r²SCAN predicts that delafossite silver aluminium oxide [R-3m] ([0001]–[11-20] shear strain: +3%) has a static dielectric constant of 10.0. GGA-PBEsol gives C15b Laves phase MgCu4Sn a mean atomic volume of 14.1 A^3/atom. r²SCAN predicts that monoclinic copper germanium sulphide [Cc] ((010)-plane biaxial strain: +1.5%, cell clamped out of plane) has a frequency of the lowest Γ-point optical mode (negative values denote imaginary frequencies) of 67.96 cm-1. rVV10 gives Se (elemental selenium) [C2/m] (pressure: 2 GPa) a mean atomic volume of 26.3 A^3/atom. When Se (P21/c) at ambient pressure is measured, the volume is 29.81 Å³/atom (299 K, diffraction). HSE predicts that TiCoGe [P-62m] (biaxially strained by +3.6% in the (0001) plane) (remark: without LO-TO splitting) has an ω_max(Γ) of 315 cm-1. r²SCAN gives Ni2B (dinickel boride) [I4/mcm] a mean atomic volume of 8.5 A^3/atom. Experiment gives Ni2B (I4/mcm) a volume of 8.82 Å³/atom (diffraction). r2SCAN+rVV10 gives PbSnS2 [Cm] a mean atomic volume of 26.1 A^3/atom. GGA-PBEsol predicts that RbScCdBr6 [P312] has a static dielectric constant of 7.9. MS1 gives Hg2Ge2P3Sb [C2] (remark: doubtful: it includes the strain energy of another functional's geometry) a formation energy per atom of 0.06 eV/atom. r²SCAN predicts that CuAlI4 [I-4] has a mean atomic volume of 37.9 A^3/atom. optB86b-vdW predicts that Zr3Sn [Pmmn] (remark: doubtful: it includes the strain energy of another functional's geometry) has a formation energy per atom of -0.38 eV/atom. GGA-PBEsol predicts that Ru3Si [P4/mmm] has a phonon-induced electrical resistivity parallel to the basal plane at room temperature of 16.90 μΩ-cm, a phonon-induced electrical resistivity in the c direction at room temperature of 22.18 μΩ-cm, an EPC constant λ of 0.656 and an electron MFP at room temperature of 5.835 nm. PBEsol+SOC gives LaNiO4 [P-1] (uniaxial strain ∥ [001]: +1%) a density of states N(E) averaged over approximately E_F ± 0.2 eV of 0.528 states/eV per atom, a maximum site-projected spin moment of 0.505 μ_B and a maximum absolute local orbital moment of 0.075 μ_B. GAM predicts that Y3Ru2Zn [P4/mmm] has a formation energy per atom of -0.21 eV/atom. HSE predicts that Fr2SbIBr4 [I4mm] has a computed E_g (direct) of 3.452 eV, a hole eff. mass (directional harmonic avg.) of 3.333 mₑ, a G_Hill of 4.13 GPa, a Young's modulus (Voigt–Reuss–Hill average) of 10.44 GPa, an elastic constant C11 of 12.31 GPa and an elastic constant C12 of 3.99 GPa. HSE predicts that ScZrNiZn [P4mm] has a mean atomic volume of 17.3 A^3/atom.